Simulation summary

1. SiC (silicon carbide) (space group P6₃/mmc): GFN1-xTB (tight binding) calculated Eg 1.56 eV [expt.: SiC (hexagonal, P63mc): band gap 3.26 eV]
2. CaMgS₂ (calcium magnesium sulfide) (space group Imma): DFT-LDA hole effective mass (harmonic mean over directions) 0.451 m₀
3. NaSnP (space group P63mc): PET-MAD-S 1.6 (machine-learned potential) volume per atom 25.2 A^3/atom
4. B₅P₂As₂Sb (space group I4̄m2): GGA-PBE CBM effective mass 0.35 m₀
5. Nb₅Al₂C₃ (niobium aluminum carbide) (space group R3̄m): r²SCAN DOS near EF (about ±0.2 eV) 0.289 states/eV per atom
6. AlTaO4 (space group P-421m): HSE06@PBE calculated Eg^dir 5.654 eV
7. MgP₂Mo₂O₁₀ (space group P1): GGA-PBE largest on-site spin moment 1.752 μB
8. InSbSeTe₂ (space group Cm): PET-OMat-S (machine-learned potential) (remark: without LO-TO splitting) highest optical phonon frequency at Γ 185 cm^-1
9. L10 NiFe (space group P4/mmm), -0.75% uniaxial strain along [001]: GGA-PBE net magnetization 1.65 Bohr magnetons per atom [expt.: unstrained NiFe (alloy, Fm-3m): saturation moment per atom 1.64 μB (magnetic induction)]
10. AuGaI4 (space group C2/m), at 3 GPa: PET-MAD-S 1.6+D3(BJ) (machine-learned potential) volume per atom 30.0 A^3/atom
11. ordered Sc₀.₅Al₀.₅N (space group R3̄m): PET-OMAD-S (machine-learned potential) elastic stiffness coefficient c44 129.4 GPa
12. LaCl₃ (lanthanum chloride), 2D sheet: GGA-PBEsol E_vac − E_VBM 8.25 eV
13. TlVO₂ (thallium vanadium oxide) (space group P2₁2₁2₁): r²SCAN largest on-site spin moment 1.850 μB
14. diamond cubic silicon (space group Fd3̄m): GGA-PBEsol Poisson's ratio (Voigt–Reuss–Hill average) 0.230, empirically predicted hardness HV 9.303 GPa, longitudinal sound velocity vl (polycrystalline) 8.701 km/s, transverse sound velocity vt of the polycrystalline aggregate 5.150 km/s, elastic-constant Debye temperature TD 624.9 K [expt.: Poisson's ratio 0.28 (diamond cubic, 300 K, (100) orientation), Knoop hardness 1150 kgf/mm² (cubic, 298 K), longitudinal speed of sound 8600 m/s, or 8.6 km/s, transverse speed of sound 5420 m/s (average value), Debye temperature 658 K (diamond, below 4 K)]
15. ordered Sn₀.₂₅Ge₀.₇₅Te (space group Pm): rev-vdW-DF2 (remark: doubtful: the gap is so narrow that the bands may be crossed or inverted) calculated Eg 0.08 eV
16. Y₅Al₃O₁₂ (yttrium aluminum oxide) (space group P1̄): RPBE calculated Eg^dir 5.308 eV
17. CaMn2Sb2 (space group P-3m1), -0.8% biaxial strain in the (0001) plane: r²SCAN net magnetization 0.00 Bohr magnetons per atom
18. alpha-GeTe (space group R3m), +0.8% biaxial strain in the (11-20) plane: HSE06@PBE calculated Eg^dir 0.829 eV
19. SnCdO2 (space group Cm), -0.5% biaxial strain in the (010) plane: rev-vdW-DF2 cell length a 4.726 Å, lattice constant b 4.653 Å, lattice parameter c 11.31 Å, crystal density 7.040 g/cm3, nearest-neighbor distance averaged over all atoms 2.248 Å, shortest Sn–neighbor distance in the first coordination shell 2.168 Å
20. MgZnSn₂O₆ (magnesium zinc tin oxide) (space group R3): PBE+D3 hole effective mass (harmonic mean over directions) 2.185 m₀
21. rutile nickel fluoride: GGA-PBEsol lowest optical-branch frequency at the BZ center (negative for an imaginary mode) 65.77 cm^-1
22. LiRuN (lithium ruthenium nitride) (space group P6₃mc), biaxially strained by +0.8% in the (0001) plane: SevenNet-0 (machine-learned potential) lowest optical-branch frequency at the BZ center (negative for an imaginary mode) 28.62 cm^-1
23. BaSrTi₂O₆ (BST50) (space group Imm2): GGA-PBEsol longest Ti bond length in the first coordination shell 2.080 Å
24. Cu₇GeSi (space group P3m1): PET-OMat-S (machine-learned potential) elastic stiffness coefficient c11 211.5 GPa, elastic stiffness coefficient c12 106.7 GPa, elastic stiffness coefficient c13 76.23 GPa, elastic stiffness coefficient c33 226.8 GPa, elastic stiffness coefficient c44 22.51 GPa
25. Pb5S3Se2 (space group R-3m), +1.5% biaxial strain in the (0001) plane: PET-OMAD-S (machine-learned potential) strain energy per atom 1.967 meV per atom, avg. in-plane stress (+ = tension) 0.796 GPa
26. ordered Sn₀.₅Ge₀.₅C₆ (space group R3m): r²SCAN DOS near EF (about ±0.4 eV) 0.092 states/eV per atom
27. ordered Na₀.₅Li₀.₅C (space group C2/c): HSE06@PBE calculated Eg^dir 4.778 eV
28. Rb₂SeCl₃I₃ (space group R3m), external pressure of 6 GPa: HSE calculated Eg^dir 1.586 eV
29. MgCdZn2O4 (space group Pm), +3% biaxial strain in the (100) plane: HSE06@PBE calculated Eg 2.34 eV
30. Sc₂BiAlO₆ (scandium bismuth aluminum oxide) (space group Cm): MACE-MPA-0 (machine-learned potential) volume per atom 12.1 A^3/atom
31. rock-salt GeC (space group Fm-3m): GFN1-xTB (tight binding) DOS near EF (about ±0.2 eV) 0.468 states/eV per atom, Fermi-surface average of vF 5.405 10⁵ m/s
32. SiO₂ (silica) (space group I4̄), biaxially strained by -1.5% in the (110) plane: GGA-PBE lattice parameter c 5.010 Å, crystal density 2.063 g/cm3, nearest-neighbor distance averaged over all atoms 1.623 Å, shortest O–neighbor distance in the first coordination shell 1.621 Å, longest O bond length in the first coordination shell 1.629 Å, out-of-plane strain normal to (110) 0.251 % [expt.: unstrained SiO2 (hexagonal): density 2650 kg/m³ (298 K)]